{"compound": "Sc3Pd2Zn", "space_group": "#123", "method": "DFT (PBEsol)", "formation energy [eV per atom]": -0.73}
{"compound": "rock-salt KBr", "space_group": "#225", "method": "r2SCAN meta-GGA", "longitudinal speed of sound in a polycrystal [km/s]": 3.175, "transverse speed of sound in a polycrystal [km/s]": 1.779, "elastic Debye temperature [K]": 178.4, "observed": "longitudinal speed of sound = 3.075 km/s (isotropic speed), transverse speed of sound = 1.685 km/s (NaCl structure, polycrystal, derived from elastic constants and density, VRH average), Debye temperature = 172.8 K (from elastic constants, limit T to 0 K)"}
{"compound": "B3PN2", "space_group": "#63", "method": "r2SCAN meta-GGA", "remark": "doubtful: the cells may differ in a second way, such as a distortion that only some of them made, so their differences needn't come from the stated change", "electron effective mass [electron masses]": 0.62}
{"compound": "TiRh3", "space_group": "#221", "system": "+3% uniaxial strain along [111], other dimensions held", "method": "BEEF-vdW", "density of states within about 0.2 eV of the Fermi level [states/eV per atom]": 1.016, "mean Fermi velocity [10⁵ m/s]": 3.758, "energy relative to the unstrained cell [meV/atom]": 15.48, "uniaxial stress, positive in tension [GPa]": 11.60}